DFT results

| Formula | Symmetry | System | Method | Remark | Result | measured |
|---|---|---|---|---|---|---|
| H₄NF | P4̄3m | sheared by +1.5% between the [110] and [001] axes | HSE06+BSE | - | binding energy of the lowest direct exciton 1.101 eV; energy of the lowest bright exciton 7.479 eV; refractive index at 589 nm with excitons 1.613 | unstrained H4NF (solid, P63mc): refractive index 1.312 (extrapolated to infinite wavelength) |
| scheelite-type BaWO₄ | - | at 4.5 gigapascals | HSE06+BSE | - | binding energy of the lowest direct exciton 1.872 eV; energy of the lowest bright exciton 4.800 eV; refractive index at 589 nm with excitons 1.976 | BaWO4 (I41/a) at ambient pressure: refractive index 1.84 |
| GeN2 | Pa-3 | on the lattice of SiN2 | HSE06+BSE | - | binding energy of the lowest direct exciton 0.361 eV; refractive index at 589 nm with excitons 2.347 | - |
| Sc₂PbTiO₆ | R3 | - | HSE06+BSE | - | binding energy of the lowest direct exciton 0.600 eV; energy of the lowest bright exciton 3.359 eV; refractive index at 589 nm with excitons 2.467 | - |
| Al₆WO₁₂ | R3̄ | - | HSE06+BSE | - | binding energy of the lowest direct exciton 1.409 eV; energy of the lowest bright exciton 4.000 eV; refractive index at 589 nm with excitons 2.123 | - |
| wolframite-type GaTaO₄ | - | uniaxial strain ∥ [100]: +1%, transverse dimensions constant | HSE06+BSE | doubtful: the k-points may have missed a band edge, or a crossing of bands | binding energy of the lowest direct exciton 0.563 eV | - |
| CaSiTeO6 | P312 | - | HSE06+BSE | - | binding energy of the lowest direct exciton 1.557 eV; energy of the lowest bright exciton 4.452 eV; refractive index at 589 nm with excitons 1.858 | - |
| BaCdB₂O₅ | C2 | with the lattice vectors of BaMgB₂O₅ | HSE06+BSE | - | binding energy of the lowest direct exciton 0.766 eV; energy of the lowest bright exciton 4.247 eV; refractive index at 589 nm with excitons 1.871 | - |
| AgBF₄ | Cmcm | with the lattice vectors of NaBF₄ | HSE06+BSE | - | binding energy of the lowest direct exciton 2.403 eV; refractive index at 589 nm with excitons 1.534 | - |
| TlZnF₃ | Pm3̄m | - | HSE06+BSE | - | binding energy of the lowest direct exciton 0.593 eV; energy of the lowest bright exciton 4.580 eV; refractive index at 589 nm with excitons 1.979 | - |
| CClF₃ | Cmc2₁ | at 2 gigapascals | HSE06+BSE | - | binding energy of the lowest direct exciton 3.878 eV; energy of the lowest bright exciton 7.115 eV; refractive index at 589 nm with excitons 1.560 | - |
| AgGaCl3Br | P1 | +2% uniaxial strain along [100] | HSE06+BSE | - | binding energy of the lowest direct exciton 1.265 eV; energy of the lowest bright exciton 3.474 eV; refractive index at 589 nm with excitons 1.854 | - |